## MnSb2Se2Te2, ultrathin sheet
vdW-DF2 results
EA: 5.1 eV

## WCrP2Cl2 [P-6m2]
SevenNet-0 (machine-learned potential) results
remark: doubtful: it includes the strain energy of another functional's geometry
ΔH_f: -0.3 eV per atom

## SnSb2S2Te2 [I-4m2]
PET-MAD-S 1.6 (machine-learned potential) results
volume per atom: 28 Å³ per atom

## molybdenum phosphide (MoP) [P-6m2]
PET-OMAD-S (machine-learned potential) results
remark: without LO-TO splitting
ω_max(Γ): 401 cm⁻¹
experimental value: highest zone-centre phonon = 409 cm⁻¹ (single crystal, Raman at room temperature)